Simulation summary

Within r²SCAN, Ca7RuO7 (space group P4/nmm) is found to have a cell volume per atom of 13.8 A^3/atom.
SrHfF6 (space group Fm-3m) was studied in r²SCAN, where its cell volume per atom equals 21.6 A^3/atom. When SrHfF6 (P21/c) is measured, the volume is 15.94 Å³/atom (293 K, diffraction).
CsCo3Ge4 (cesium cobalt germanide) (space group R-3m, rhombohedral) was studied in r²SCAN+rVV10, where its cell volume per atom equals 23.1 A^3/atom.
Within r²SCAN, Bi2Zr2O7 (bismuth zirconate) (space group Fd-3m, cubic) is found to have a cell volume per atom of 14.0 A^3/atom.
Within r²SCAN, Ni4CuGa3 (space group Cmmm) is found to have a cell volume per atom of 11.7 A^3/atom.
Hf2Zr7InC8Sb (space group P-6m2) was studied in r²SCAN, where its cell volume per atom equals 15.0 A^3/atom.
Co2GaGe (space group Pmn21) was studied in r²SCAN, where its cell volume per atom equals 13.2 A^3/atom.
Within r²SCAN, YCuSe2 (yttrium copper selenide) (space group P3m1, trigonal) is found to have a cell volume per atom of 23.1 A^3/atom.